Simulation summary

Task: estimate the WC result for AlB2-type TaB2 (P6/mmm, #191) (-1.5% uniaxial deformation along [0001]).
Answer: density of states N(E) averaged over approximately EF ± 0.2 eV 0.323 states/eV per atom and mean Fermi speed 8.885 10⁵ m/s

Task: estimate the GAM result for VHfTaS6 (R-3) (R-3 order with 100% unlike pairs).
Answer: density of states N(E) averaged over approximately EF ± 0.4 eV 0.390 states/eV per atom, spin polarization around the Fermi energy 93.32 % and maximum local spin moment 1.838 Bohr magnetons

Q: What does LDA give for B2Al5P7 (R3m, #160)?
A: The calculated band gap is 0.97 eV.

Task: estimate the vdW-DF-cx result for brannerite-type ZnV2O6 (C2/m, #12) (+2% uniaxial deformation along [001]) (remark: doubtful).
Answer: conduction-band effective mass 1.86 m_0

Task: estimate the PBEsol result for Sn2GeC (I-42d, #122).
Answer: formation energy 0.51 eV/atom

Q: What does PBEsol give for BaSr2O3 (Immm, #71) (Immm-ordered)?
A: The calculated band gap is 2.36 eV.

Task: estimate the MACE-MPA-0+D3(BJ) (machine-learned potential) result for tetragonal AgGaS2 (+1.6% (100) biaxial strain, out-of-plane dimension fixed).
Answer: strain energy 4.243 meV/atom and avg. in-plane stress (+ = tension) 1.925 GPa

Q: What does MACE-MPA-0 (machine-learned potential) give for Fe3InSn2 (P6/mmm) (at 12 GPa)?
A: The mean atomic volume is 16.5 Å³/atom.

Task: estimate the r2SCAN result for AgCu2Al (P4/mmm).
Answer: density of states N(E) averaged over approximately EF ± 0.2 eV 0.266 states/eV per atom, mean Fermi speed 11.36 10⁵ m/s, polycrystalline shear modulus in the Voigt-Reuss-Hill approximation 37.72 GPa, aggregate Young's modulus Y (VRH) 103.5 GPa, stiffness matrix element C11 176.3 GPa and stiffness matrix element C12 94.11 GPa

Q: What does v2-sregTM give for YPd2 (Fd-3m, #227)?
A: The density of states N(E) averaged over approximately EF ± 0.2 eV is 0.499 states/eV per atom.

Q: What does PET-OMat-S (machine-learned potential) give for UNi2B2C (I4/mmm, #139)?
A: The mean atomic volume is 10.7 Å³/atom.

Q: What does B3LYP give for As4Te5 (P21/m, #11) (under 1 GPa)?
A: The calculated band gap is 1.60 eV.

Task: estimate the PBEsol result for Mg2LaSmCu4 (P-6m2, #187) (-0.5% uniaxial deformation along [0001]).
Answer: a 4.578 Å, c-axis length 8.596 Å, mass density 6.301 g/cm3, nearest-neighbor distance averaged over all atoms 2.770 Å, shortest Sm–neighbor distance in the first coordination shell 2.836 Å and longest Sm bond length in the first coordination shell 3.359 Å

Task: estimate the PET-MAD-S 1.6 (machine-learned potential) result for BiTe (Fm-3m, #225).
Answer: mean atomic volume 33.7 Å³/atom
Measurements on it find a volume of 33.85 Å³/atom (diffraction).

Q: What does PBE0 give for MgBeZn2Se4 (Aem2) (remark: doubtful: it includes the strain energy of another functional's geometry)?
A: The total energy with respect to the I-42m-ordered phase is 8.011 meV/atom.

Q: What does r2SCAN give for BaNiCu2 (R3m, #160) ((0001) in-plane biaxial strain of +2%)?
A: The εzz (z normal to the (0001) plane) is -0.787 %.

Q: What does PBEsol give for Fe (Fm-3m, #225)?
A: The mass density is 9.375 g/cm3, the nearest-neighbor distance averaged over all atoms is 2.410 Å, the a is 3.408 Å and the mean bond length between the Fe site and its 12 nearest neighbours is 2.410 Å.
Experimentally, it has a = 3.59 Å (fcc, metastable fcc phase). Experimentally, Fe (bc cubic, Im-3m) has a density of 7.86 g/cm³ (293 K).

Task: estimate the PET-OMat-S (machine-learned potential) result for VMnPt4Al2 (P4mm, #99) (+1.5% [100]/[001] shear strain).
Answer: strain energy 0.825 meV/atom and σ_shear 1.178 GPa

Task: estimate the PBEsol result for BaLi4As2 (R-3m, #166) (with the lattice vectors of BaLi4Sb2).
Answer: reciprocal of the direction-averaged inverse hole effective mass 0.301 m_0

Task: estimate the PET-MAD-S 1.6 (machine-learned potential) result for RbBaHgBi (F-43m, #216).
Answer: polycrystalline longitudinal sound velocity 2.437 km s⁻¹, shear sound speed (polycrystalline) 1.408 km s⁻¹ and Debye temperature from elastic constants 136.6 K

Q: What does PET-OMat-S (machine-learned potential) give for ZrNi2In3 (P6/mmm)?
A: The minimum optical phonon frequency ω_min at the Γ point (imaginary modes negative) is -63.66 1/cm.

Task: estimate the HSE06 result for Al4CN2Se (I-42m).
Answer: formation energy -0.83 eV/atom

Q: What does RS-DDH give for C18H19I2FeN6O3S2 (Cc)?
A: The calculated band gap is 2.42 eV.

Task: estimate the SevenNet-0 (machine-learned potential) result for SO2 (Aea2, #41) (remark: doubtful: it includes the strain energy of another functional's geometry).
Answer: formation energy -1.09 eV/atom

Task: estimate the SCAN result for VPdAu (Pmmm, #47) (-1% uniaxial deformation along [001]).
Answer: density of states N(E) averaged over approximately EF ± 0.2 eV 0.676 states/eV per atom

Task: estimate the OFR2 result for Ba3Au4In2 (C2/m, #12) (-1.6% uniaxial deformation along [010]).
Answer: density of states N(E) averaged over approximately EF ± 0.2 eV 0.631 states/eV per atom

Task: estimate the SevenNet-0 (machine-learned potential) result for CoAg (R-3m, #166).
Answer: mean atomic volume 14.6 Å³/atom

Q: What does r2SCAN+D3(BJ) give for SbNO2H6 (Cmmm, #65)?
A: The formation energy is 0.57 eV/atom.

Task: estimate the r2SCAN+D3(BJ) result for SiF4 (C2/c, #15).
Answer: mass density 2.547 g/cm3, nearest-neighbor distance averaged over all atoms 1.561 Å, a 8.799 Å, cell length b 4.236 Å, c-axis length 8.172 Å and β (conventional cell) 117.0 °
In the lab, SiF4 (phase not stated) shows a density of 2.133 g/cm³ (90 K).

Task: estimate the r2SCAN result for Ti4CoCu8Al3 (P4/mmm, #123) (under 8 GPa).
Answer: a 2.838 Å, c-axis length 25.25 Å, mass density 6.856 g/cm3, nearest-neighbor distance averaged over all atoms 2.509 Å, shortest Co–neighbor distance in the first coordination shell 2.408 Å and longest Co bond length in the first coordination shell 2.408 Å

Task: estimate the r2SCAN+D3(BJ) result for C14H16N2S6 (P-1, #2) (under 4 GPa).
Answer: calculated min. direct gap 1.221 eV

Q: What does MACE-MPA-0 (machine-learned potential) give for Mg2Zn2TeS3 (Cm, #8)?
A: The polycrystalline shear modulus in the Voigt-Reuss-Hill approximation is 18.46 GPa, the aggregate Young's modulus Y (VRH) is 49.58 GPa, the Poisson's ratio (Hill) is 0.343, the polycrystalline longitudinal sound velocity is 4.698 km s⁻¹, the shear sound speed (polycrystalline) is 2.297 km s⁻¹ and the Debye temperature from elastic constants is 266.6 K.